Simulation summary

Q: What does r2SCAN give for Ba3FeSn2O9 [P-3m1, no. 164] (at 10 GPa)?
A: The average DOS within approximately ±0.4 eV of the Fermi level is 0.094 states/eV per atom, the spin polarization around the Fermi energy is 98.98 % and the maximum site-projected spin moment is 3.450 Bohr magnetons.

Q: What does TM give for La5YSb6 [C2/m, no. 12]?
A: The average DOS within approximately ±0.4 eV of the Fermi level is 0.184 states/eV per atom.

In the lab, SrMoO4 (I41/a) shows a volume of 14.55 Å³/atom (diffraction).
Task: estimate the PBEsol result for scheelite-type SrMoO4 [I41/a].
Answer: volume per atom 14.4 A^3/atom

Q: What does r2SCAN give for BaSrNi6 [R-3m, no. 166] (at 4 GPa)?
A: The relative volume change is -4.653 %.

Q: What does rev-vdW-DF2 give for Pb3Te4 [R-3m, no. 166]?
A: The E_form is -0.22 eV atom⁻¹.

Q: What does PBEsol give for Na3Mn2BiO6 [C2/m] (at 10 GPa)?
A: The maximum site-projected spin moment is 3.414 Bohr magnetons.

Task: estimate the r2SCAN result for CdHg3Zn3Te7 [R3m, no. 160] (+2.4% biaxial strain in the (0001) plane, other dimensions held).
Answer: average distance from each atom to its closest neighbor 2.762 angstrom, minimum first-shell distance around Cd 2.847 angstrom and maximum first-shell bond length around cadmium 2.852 angstrom

Q: What does r2SCAN give for Zr3Pd2NiAl3 [P-62m] (-0.5% uniaxial strain along [11-20])?
A: The volume per atom is 17.0 A^3/atom.

Experimentally, unstrained IrO2 (rutile, P42/mnm) has a band gap of 0 eV (metallic, no gap).
Q: What does LDA give for rutile-type iridium oxide (+6.75% shear strain between [110] and [001])?
A: The calculated energy gap is 0.00 eV.

Q: What does rVV10 give for C11H13ClN2O [P-1, no. 2] (+1.5% uniaxial strain along [100]) (remark: doubtful)?
A: The conduction-band effective mass is 5.34 m_e.

Task: estimate the r2SCAN result for cesium sodium scandium chloride double perovskite (remark: doubtful).
Answer: hole effective mass (harmonic mean over directions) 1.775 m_e

Q: What does HSE06 give for MgCd4S4Te [R3m] (+2.4% uniaxial strain along [0001])?
A: The volume per atom is 26.9 A^3/atom.

Q: What does SevenNet-l3i5 (machine-learned potential) give for WMoRuNi [Pmm2, no. 25] (remark: without LO-TO splitting)?
A: The highest phonon wavenumber at q = 0 (without LO–TO splitting) is 229 cm^-1.

Task: estimate the HSE06+D3(BJ) result for oxygen difluoride [Pnma, no. 62].
Answer: calculated energy gap 5.34 eV

Q: What does WC give for Y4RuNi3 [I4/mmm, no. 139] (I4/mmm order with 42% unlike pairs) (remark: doubtful: it includes the strain energy of another functional's geometry)?
A: The E_form is -0.34 eV atom⁻¹.

Task: estimate the rVV10 result for C2H5F6N2As [P2_1/c, no. 14] (remark: doubtful).
Answer: hole effective mass (harmonic mean over directions) 8.188 m_e